{"formula": "zincblende GaSb", "sg": "F-43m, #216", "xc": "GGA-PBE", "cell volume per atom [Å3/atom]": 30}
{"formula": "cubic Sb", "sg": "Im-3m, #229", "xc": "GGA-PBE", "cell volume per atom [Å3/atom]": 27, "experiment": "Sb (R-3m): volume 29.96 Å³/atom (4 K, diffraction)"}
{"formula": "rhombohedral iron cobalt oxide (FeCo5O8)", "sg": "R-3m, #166", "xc": "PBE+U", "cell volume per atom [Å3/atom]": 10}
{"formula": "Sn3Ge4Si3", "sg": "Cm", "xc": "GGA-PBE", "cell volume per atom [Å3/atom]": 26}
{"formula": "tetragonal tungsten selenide (WSe3)", "sg": "P-421m, #113", "xc": "MACE-MPA-0+D3(BJ) (machine-learned potential)", "remark": "doubtful: it relaxed to a cell whose proportions differ from the given one's by over 8%", "cell volume per atom [Å3/atom]": 30}
{"formula": "trigonal Cd3S2Se", "sg": "P3m1, #156", "case": "under biaxial strain of -3% in the (0001) plane", "xc": "PET-MAD-S 1.6+D3(BJ) (machine-learned potential)", "cell volume per atom [Å3/atom]": 25}
{"formula": "orthorhombic ordered Ga0.25In0.75Sb", "sg": "Amm2, #38", "case": "+2.4% uniaxial strain parallel to [010]", "xc": "GGA-PBEsol", "cell volume per atom [Å3/atom]": 33}
{"formula": "cubic LiNbO3", "xc": "GGA-PBE", "cell volume per atom [Å3/atom]": 12, "experiment": "LiNbO3 (R3c): volume 10.62 Å³/atom (293 K, diffraction)"}